DFT results

When WMoSi₃C₅ in R3m is calculated with DFT-PBEsol, the volume is 11.3 Å³/atom.
We ran GFN1-xTB (tight binding) on In3Al2PAs4 in R3m and found that its volume is 24.6 Å³/atom.
We ran DFT-HSE06 on inverse perovskite La₃InO (+1.5% uniaxial strain along [110]) and found that its volume is 26.4 Å³/atom.
When RuSn₄P₄ in P1 is calculated with DFT-PBEsol, the volume is 21.7 Å³/atom.
We ran DFT-PBEsol on SrHfO3 in R-3 and found that its volume is 14.6 Å³/atom.
When In2GaAlAs4 in Pm is calculated with MACE-MPA-0 (machine-learned potential), the volume is 26.6 Å³/atom.
When MoS3 in Imma (+2% biaxial strain in the (001) plane) is calculated with CHGNet 0.3.0 (machine-learned potential), the volume is 19.4 Å³/atom.
We ran DFT-r2SCAN on BeAg₂GeTe₃Se in P1 (-1.5% biaxial strain in the (001) plane) and found that its volume is 27.0 Å³/atom.
We ran DFT-HSE06 on Nb3Fe2Pd in P4/mmm (remark: doubtful) and found that its volume is 15.7 Å³/atom.
When CuAu-I ordered InGaAs₂ (+2% uniaxial strain along [001]) is calculated with DFT-PBEsol, the volume is 25.6 Å³/atom.
When VPbO₂ in R-3m (+3% uniaxial strain along [1-100]) is calculated with DFT-r2SCAN, the volume is 14.5 Å³/atom.
We ran DFT-HSE06 on LaPd₂Pt₂Ag in Imm2 and found that its volume is 18.4 Å³/atom.
We ran PET-OMat-S (machine-learned potential) on Cu₂ZnCdV₂O₈ in C2/m (+1.5% biaxial strain in the (001) plane) and found that its volume is 12.5 Å³/atom.
When TlScF6 in R-3 (+3.6% uniaxial strain along [0001]) is calculated with DFT-r2SCAN (remark: doubtful: two programs disagree under PBEsol), the volume is 15.0 Å³/atom.
When Cd₂Zn₂Se₃Te in Pm is calculated with Stillinger-Weber (force field), the volume is 26.6 Å³/atom.
When Ti₂S in P6₃/mmc is calculated with DFT-r2SCAN, the volume is 16.1 Å³/atom. Experimentally, Ti2S (Pnnm) has a volume of 14.72 Å³/atom (diffraction).